At the DFT (r2SCAN) level, tetragonal strontium ruthenium antimonide (SrRu₂Sb₂) in I4/mmm shows an enthalpy of formation of -0.51 eV per atom. According to r²SCAN+U, rhombohedral cadmium iron vanadium oxide (CdFe₄V₂O₁₂) in R3m has a spin-spiral energy gain over the lowest collinear state of 13.1 meV per magnetic atom, a turn angle per unit length of the magnetic spiral of 362 ° per nm, a real-space periodicity of the spiral magnetic order of 10 Å and a deviation from collinearity of the nearest mutually rotated spins in the spin spiral of 62 °. According to PBE0, tetragonal HfSiO₄ in I4₁/amd has an average volume per atom of 10.8 Å³ per atom. When it is measured, the volume is 10.73 Å³/atom (diffraction). According to r²SCAN+rVV10, triclinic Zr₃B₂P₈O₂₄F₁₀ in P1̄ has a theoretical density of 3.13 g/cm3 and an E_coh of 5.75 eV per atom. At the GW (G0W0@r²SCAN) level, cristobalite-type BPO₄ in I4̄ shows a calculated E_gap of 11.26 eV. At the derived from G0W0@HSE06 level, rhombohedral ordered Cd₀.₈Zn₀.₂S in R3m shows a band gap increase from HSE06 to G0W0 of 0.49 eV. At the r²SCAN+rVV10 level, orthorhombic cobalt rhodium antimonide (Co₂RhSb₃) in Pmn2₁ (remark: the magnetic order is undecided) shows a total magnetic moment per atom of 0.48 μ_B/atom. According to DFT (r2SCAN), rhombohedral BaSrYTaO₆ in R3 has an electronic dielectric permittivity ε_el (r2SCAN meta-GGA) of 4.16.